formula  symmetry  system  method  remark  theoretical band gap Eg [eV]  experiment
HfSi2N4  No. 160  -  GGA-PBE  -  2.50  -
Zr2VN3  P-3m1  (10-10) surface, 10.9 Å film  GGA-PBE  doubtful  0.00  -
W2S3Se  No. 156  -  HSE  -  1.32  -
YAlN2  No. 156  -  GGA-PBEsol  -  1.76  -
PtNiAl3(11-20) surface  No. 156  8.2 Å film  WC  -  0.00  -
PdAuSn8(010) surface  No. 21  17.3 Å film  optB88-vdW  -  0.00  -
In2ScGaAl4O12  P1  -  HSEsol  -  4.86  -
SrZrGaSb(010) surface  No. 38  4.2 Å film  GGA-PBE  -  0.00  -
BiSbTe3  No. 12  freestanding sheet, 1 layer  rev-vdW-DF2  -  0.87  -
KSnAs(10-10) surface  No. 186  14.2 Å film  HSE  -  0.00  bulk KSnAs (P63mc): band gap 0.65 eV (powder, diffuse reflectance)
SnSiO4  No. 113  -  vdW-DF-cx  -  2.15  -
stishovite (silicon dioxide)  No. 136  (001) face, 9.4 Å film  HSE06@PBE  -  4.49  bulk SiO2 (P42/mnm): optical gap 8.75 eV (single crystal, 290 K, optical absorption threshold)